Crystal & Space group & Case & Method & Volume [Å³/atom] & experiment \\
\hline
LuTaO₄ & Cmmm & - & PBEsol & 12.8 & LuTaO4 (P2/c): volume 11.92 Å³/atom (diffraction) \\
Fe₄GeSi₃ & R3 & - & PBE & 11.4 & - \\
NbP & I4₁md & - & AM05 & 15.5 & - \\
chalcopyrite CuGaSe₂ & - & - & PBE & 22.7 & volume 21.76 Å³/atom (293 K, diffraction) \\
Ba₄ScSbTa₂O₁₂ & P4/mmm & +2% uniaxial strain along [110] & SevenNet-0 (machine-learned potential) & 15.2 & - \\
Na₂CaSiO₄ & I-42m & - & r2SCAN & 12.5 & Na2CaSiO4 (P213): volume 13.08 Å³/atom (diffraction) \\
cubic perovskite KPbBr₃ & - & - & MACE-MPA-0 (machine-learned potential) & 42.7 & - \\
SnGeSi2O8 & P1 & +0.5% biaxial strain in the (001) plane & rigid-ion Morse (force field) & 16.9 & - \\
PbGeO₃ & R3c & - & PBE & 11.8 & PbGeO3 (R-3): volume 17.08 Å³/atom (293 K, diffraction) \\
ZrSnS4 & P2/m & at 1.5 GPa & LDA & 20.8 & - \\
SrNi₂Ge₂ & I4/mmm & - & LDA & 16.8 & - \\
antifluorite Na2S & Fm-3m & -0.5% biaxial strain in the (001) plane & PBE & 23.3 & unstrained Na2S (Fm-3m): volume 23.39 Å³/atom (diffraction) \\